Calculated properties

PET-OMat-S (machine-learned potential) predicts that In2Cu in #225 (uniaxial strain ∥ [001]: +1.6%) (remark: without LO-TO splitting) has a highest Γ-point phonon frequency of 141 cm⁻¹.
rev-vdW-DF2 predicts that aluminum nitride (AlN) in #187 (remark: without LO-TO splitting) has a highest Γ-point phonon frequency of 845 cm⁻¹. In experiments on AlN (F-43m), the highest zone-centre phonon is 646 cm⁻¹ (film, infrared spectroscopic ellipsometry).
PBE+D3 gives LiAg2Sb in Fm-3m (remark: without LO-TO splitting) a highest Γ-point phonon frequency of 233 cm⁻¹.
DFT-PBEsol predicts that K2Na2OI2 in #139 (remark: without LO-TO splitting) has a highest Γ-point phonon frequency of 385 cm⁻¹.
Stillinger-Weber (force field) gives Zn2SeTe in #156 (+3% shear, axes [1-100] and [0001]) (remark: without LO-TO splitting) a highest Γ-point phonon frequency of 315 cm⁻¹.
DFT-PBE gives orthorhombic magnesium germanium nitride in #33 (-2.25% biaxial strain in (001), no Poisson relaxation) (remark: without LO-TO splitting) a highest Γ-point phonon frequency of 778 cm⁻¹.
MACE-MPA-0 (machine-learned potential) predicts that YAlSi2O7 in #12 (remark: without LO-TO splitting) has a highest Γ-point phonon frequency of 985 cm⁻¹.
MACE-MPA-0 (machine-learned potential) gives scandium nitride (ScN) in #216 (constrained to the GaN lattice) (remark: without LO-TO splitting) a highest Γ-point phonon frequency of 677 cm⁻¹. When ScN (Fm-3m) is measured, the highest zone-centre phonon is 340.7 cm⁻¹ (film, spectroscopic ellipsometry).
DFT-PBEsol predicts that NbAl2 in #139 (remark: without LO-TO splitting) has a highest Γ-point phonon frequency of 327 cm⁻¹.
GFN1-xTB (tight binding) gives NiSi2 in Fm-3m (+2% biaxial strain in the (111) plane, other dimensions held) (remark: without LO-TO splitting) a highest Γ-point phonon frequency of 167 cm⁻¹.
PET-OMat-S (machine-learned potential) gives InAlO3 in #194 (constrained to the InGaO3 lattice) (remark: without LO-TO splitting) a highest Γ-point phonon frequency of 680 cm⁻¹.
GFN1-xTB (tight binding) gives hexagonal-diamond germanium ((0001) in-plane biaxial strain of -0.75%) (remark: without LO-TO splitting) a highest Γ-point phonon frequency of 239 cm⁻¹. Measurements on unstrained Ge (4-layer polytype, P63/mmc) find a highest zone-centre phonon of 299 cm⁻¹ (powder, Raman).
PW91 gives SrPbTi2O6 in #225 (remark: without LO-TO splitting) a highest Γ-point phonon frequency of 805 cm⁻¹.
SevenNet-0 (machine-learned potential) gives Ca2Sc2O5 in #46 (remark: without LO-TO splitting) a highest Γ-point phonon frequency of 709 cm⁻¹.
PET-MAD-S 1.6 (machine-learned potential) predicts that Ti4HfCN4 in #160 (remark: without LO-TO splitting) has a highest Γ-point phonon frequency of 656 cm⁻¹.
SevenNet-0 (machine-learned potential) gives Pb2BiTaO6 in #123 (remark: without LO-TO splitting) a highest Γ-point phonon frequency of 762 cm⁻¹.
MACE-MPA-0 (machine-learned potential) gives CdZnO2 in R3m (remark: without LO-TO splitting) a highest Γ-point phonon frequency of 517 cm⁻¹.
PET-OMAD-S (machine-learned potential) gives Al4AsSb3 in #38 (remark: without LO-TO splitting) a highest Γ-point phonon frequency of 349 cm⁻¹.
rigid-ion Morse (force field) gives Ca2ZrTiO6 in #123 (remark: without LO-TO splitting) a highest Γ-point phonon frequency of 1045 cm⁻¹.
MACE-MPA-0 (machine-learned potential) gives WO2 in P42/mnm (on the lattice of PbO2) (remark: without LO-TO splitting) a highest Γ-point phonon frequency of 426 cm⁻¹.
DFT-PBEsol gives bromellite (beryllium oxide) (uniaxial ε_[0001] = +3%, ε⊥ = 0) (remark: without LO-TO splitting) a highest Γ-point phonon frequency of 852 cm⁻¹. As measured, unstrained BeO (bromellite, P63mc) has a highest zone-centre phonon of 1097 cm⁻¹ (Raman).
DFT-PBE gives chalcopyrite silver gallium selenide in #122 (remark: without LO-TO splitting) a highest Γ-point phonon frequency of 225 cm⁻¹. Measurements on it find a highest zone-centre phonon of 252 cm⁻¹ (by infrared spectroscopy).
DFT-PBEsol predicts that alumina (Al2O3) in #148 (uniaxial ε_[0001] = +2%, ε⊥ = 0) (remark: without LO-TO splitting) has a highest Γ-point phonon frequency of 710 cm⁻¹. Experiment gives unstrained Al2O3 (corundum, R-3c) a highest zone-centre phonon of 751 cm⁻¹ (ceramic, Raman backscattering).
DFT-PBE predicts that Sn3Se2Te in #164 ((0001) in-plane biaxial strain of -1.5%) (remark: without LO-TO splitting) has a highest Γ-point phonon frequency of 150 cm⁻¹.